lutetium monosilicate in C2/c | HSE | mean atomic volume: 13.6 Å³ per atom [measured: Lu2SiO5 (P21/c): volume 12.04 Å³/atom (diffraction)]
Ta2NbRe in Fm-3m | r²SCAN | mean atomic volume: 16.9 Å³ per atom